BaAu2SiS3Se (P1) (P1 ordered phase, 50% dissimilar pairs) was studied in PBE0, where its calculated band gap equals 2.44 eV.

Within SCAN, antimony sesquioxide (P63mc) (under 12 GPa) is found to have a volume per atom of 12.5 Å^3/atom. Experiment gives Sb2O3 (Fd-3m) at ambient pressure a volume of 17.34 Å³/atom (diffraction).

MgZr4N5 (Immm) was studied in PBEsol, where its ΔHf equals -1.77 eV per atom.

Within M06-SX, LiTiRhSn (F-43m) (on the lattice of LiZrRhSn) is found to have a me* of 4.38 m_e.

Within r²SCAN, Cr2Ta2C3 (C2/m) is found to have a density of states within about 0.2 eV of the Fermi energy of 0.460 states/eV per atom, a modulus of rigidity (Hill average) of 169.8 GPa, an aggregate Young's modulus Y (VRH) of 419.3 GPa, a Poisson's ratio (Hill) of 0.235, a speed of sound (longitudinal, polycrystalline) of 6.670 km/s and an isotropic aggregate VS of 3.926 km/s.

Within MACE-MPA-0+D3(BJ) (machine-learned potential), Ca2SiSe4 (P21/m) (remark: without LO-TO splitting) is found to have a highest optical phonon frequency at Γ of 446 cm^-1.

Within evGW@r2SCAN, Pb2AlTaO6 (P4/mmm) is found to have an E_onset (α = 10 μm⁻¹) of 5.089 eV, an optical reflectivity at a wavelength of 589 nm of 16.05 %, an index of refraction n for 589 nm light of 2.336, an extinction coefficient at 589 nm of 0.000, an index of refraction n for 193 nm light of 3.487 and an extinction coefficient at 193 nm of 1.492.

InSbS2 (R3m) (biaxially strained by -0.75% in the (0001) plane) was studied in r2SCAN-L, where its calculated band gap equals 0.52 eV.

Ga4Y3N7 (R3m) was studied in HSE06, where its ΔHf equals -0.68 eV per atom.

U2TlSe6 (Immm) was studied in CHGNet 0.3.0 (machine-learned potential), where its volume per atom equals 27.5 Å^3/atom. In experiments on U2TlSe6 (Immm), the volume is 26.97 Å³/atom (100 K, diffraction).

Within SevenNet-l3i5 (machine-learned potential), 4H-zinc monoselenide (P63mc (form 2) before relaxation) is found to have a ΔHf of -0.71 eV per atom. As measured, ZnSe (F-43m) has a formation enthalpy of -163.2 kJ/mol (298 K).

CoNi3Cu2 (P-3m1) was studied in HSEsol, where its density of states within about 0.4 eV of the Fermi energy equals 0.347 states/eV per atom, its spin polarization near the Fermi level equals -29.77 % and its largest atomic spin magnetic moment equals 2.234 Bohr magnetons.

Ti4MoCu3 (P4/mmm) was studied in LDA (remark: doubtful: it includes the strain energy of another functional's geometry), where its ΔHf equals -0.05 eV per atom.

Within PET-OMat-S (machine-learned potential), Pt5Rh2Al7 (Cmmm) is found to have an incompressibility of 187 GPa.

Within GLLB-SC, NaFeAlH6 (P312) (+0.75% biaxial strain in the (0001) plane) (remark: doubtful) is found to have a directional harmonic mean hole mass ⟨1/mh*⟩⁻¹ of 6.843 m_e.

Within BEEF-vdW, Sc3SbSe2Te4 (Pm) is found to have a ΔHf of -1.06 eV per atom.